Crystal; Space group; System; Method; Remark; Result; experimental value
Bi2Se2Te; -; neutral Se-on-Te antisite in a sheet, calculated in a cell of 35 atoms; GGA-PBEsol; -; electron affinity χ 4.99 eV; -
ilmenite-type cadmium metastannate(0001) slab; -; film thickness 15.0 Å; GGA-PBEsol; -; electron affinity χ 5.00 eV; -
wurtzite germanium carbide(10-10) slab; -; H-terminated 14.1 Å slab; revPBE+D3(BJ); -; electron affinity χ 1.53 eV; -
Pt2Mo-type VNi2; Immm; (010) surface, 8.8 Å film; GGA-PBEsol; -; specific surface energy 3.24 J/m2; -
Sc3Sb3SeS2Te6; -; sheet; HSE; doubtful: it includes the strain energy of another functional's geometry; mixing enthalpy ΔH_mix with respect to ScSbSeTe2 and ScSbSTe2 in the same 2D structure 1.108 meV/atom; -
Sn2CGe; P-4m2, tetragonal; P-on-Ge substitution, on 1 of 8 sublattice sites; GGA-PBE; -; DOS within ~0.4 eV of EF 0.194 states/eV per atom; -
K4NiPdAs4; C2/m, monoclinic; -; GGA-PBEsol; -; "G_VRH 13.07 GPa; isotropic Young's modulus in the Voigt–Reuss–Hill (VRH) scheme 33.03 GPa; maximum phonon frequency at Γ (simulation cell) 325.1 1/cm; E_mix (ref. K2NiAs2 and K2PdAs2, both Cmcm) -1.276 meV/atom; polycrystalline Poisson's ratio ν (Hill average) 0.264; polycrystalline longitudinal sound velocity 3.243 km/s"; -
K3Ca2SbO6; Fddd, orthorhombic; -; GGA-PBEsol; -; "unit cell dimension a 7.193 Å; cell parameter along the b axis 9.823 Å; c-axis lattice parameter 20.09 Å"; -
CdFeO2; R-3m, rhombohedral; -; GGA-PBE; -; "spin polarisation near the Fermi level -94.04 %; maximum site-projected spin moment 3.639 Bohr magnetons"; -
BaPI(010) slab; Cc, monoclinic; film thickness 10.2 Å; revPBE+D3(BJ); doubtful: it includes the strain energy of another functional's geometry; specific surface energy -0.25 J/m2; -
Bh CoPt(11-20) slab; -; film thickness 5.4 Å; GGA-PBEsol; -; "average nearest-neighbour interatomic distance 2.439 Å; slab thickness between the outermost nuclei 3.989 Å; minimum atomic pair distance r_min 2.371 Å"; -
Au3In; Pmmn; -; GGA-PBE; -; DOS within ~0.2 eV of EF 0.305 states/eV per atom; -
Ga2AlP3(11-20) slab; P3m1, trigonal; film thickness 5.8 Å; GGA-PBEsol; -; ionization potential (IP) 5.50 eV; -
NiIrGe; P4/nmm, tetragonal; -; PET-OMat-S (machine-learned potential); -; formation enthalpy -0.16 eV/atom; -
KInTe2; I4/mcm, tetragonal; -; r²SCAN; -; "calculated largest Eg near the Fermi energy 1.357 eV; calculated ε(lowest unoccupied) − ε(highest occupied) 1.357 eV"; -
B2 AlRu(110) slab; Pm-3m, cubic; film thickness 6.4 Å; MACE-MPA-0 (machine-learned potential); -; specific surface energy 2.27 J/m2; -
Ba2AgSb(110) slab; Fm-3m, cubic; film thickness 8.9 Å; GGA-PBE; -; ionization potential (IP) 2.94 eV; -
Heusler Ru2FeSn; -; neutral Sn-on-Ru antisite, calculated in a cell of 32 atoms; GGA-PBEsol; -; "mean radial shift ⟨Δr⟩ of the defect's first neighbours (negative if inward) 0.102 Å; max. displacement of host atoms 0.138 Å"; -
Co3NiSi8; Pm-3m, cubic; neutral Co monovacancy, calculated in a cell of 24 atoms; GGA-PBEsol; -; DOS within ~0.4 eV of EF 0.271 states/eV per atom; -
GePb3C3Sn; P3m1; (11-20) surface, 7.9 Å film; GGA-PBEsol; -; electron affinity χ 4.41 eV; -
zinc-blende SiGe; F-43m, cubic; In-on-Si substitution, 12.5% In substitution; LDA; -; calculated ε(lowest unoccupied) − ε(highest occupied) 0.000 eV; -
potassium sulfide(111) slab; Fm-3m, cubic; film thickness 4.2 Å; vdW-DF-cx; doubtful: it includes the strain energy of another functional's geometry; specific surface energy 0.27 J/m2; -
tetragonal zirconia(100) slab; -; film thickness 3.6 Å; PW91; doubtful: it includes the strain energy of another functional's geometry; specific surface energy 0.87 J/m2; ZrO2 (tetragonal, P42/nmc): mean surface energy = 0.9 J/m² (nanostructure, surface enthalpy, nanocrystalline samples, area from XRD crystallite size, oxide melt solution calorimetry)
gallium(II) sulfide; -; Si-on-Ga substitution in a sheet, on 1 of 18 sublattice sites; GGA-PBEsol; doubtful; "total magnetic moment per cell 0.499 Bohr magnetons; maximum site-projected spin moment 0.013 Bohr magnetons"; -
NaLi5P2(11-20) slab; P3m1, trigonal; film thickness 4.3 Å; HSE; -; ionization potential (IP) 3.19 eV; -
zinc-blende SnGe(110) slab; -; H-terminated 8.8 Å slab; GGA-PBEsol; -; calculated E_gap 0.61 eV; -
MgHgI4; P21/m, monoclinic; -; MS2; -; calculated E_gap 1.91 eV; -
nickel; Fm-3m, cubic; -; AM05; -; "DOS within ~0.4 eV of EF 1.542 states/eV per atom; spin polarisation near the Fermi level -65.38 %; maximum site-projected spin moment 0.656 Bohr magnetons"; ordered moment = 0.6 μB (for Ni, reduced to saturation at 0 K)
WMoSi4; C2/m; neutral Mo-on-W antisite, 36-atom cell, from the pure elements; rSCAN; doubtful: it includes the strain energy of another functional's geometry; energy of formation -0.47 eV; -
LaCrAsS; P4/nmm; neutral La vacancy, 32-atom cell, from the pure elements; MACE-MPA-0 (machine-learned potential); -; energy of formation 5.56 eV; -
ScAlN2; P3m1; neutral N vacancy (next to 3 Al and 1 Sc), 36-atom cell; B3LYP; -; "calculated largest Eg near the Fermi energy 2.368 eV; calculated ε(lowest unoccupied) − ε(highest occupied) 0.000 eV"; -
gadolinium aluminate; R-3c, rhombohedral; -; GGA-PBE; -; maximum site-projected spin moment 6.779 Bohr magnetons; GdAlO3 (Pnma): ordered moment = 6.1 μB (for Gd, below 0.83 of the Néel temperature, neutron diffraction)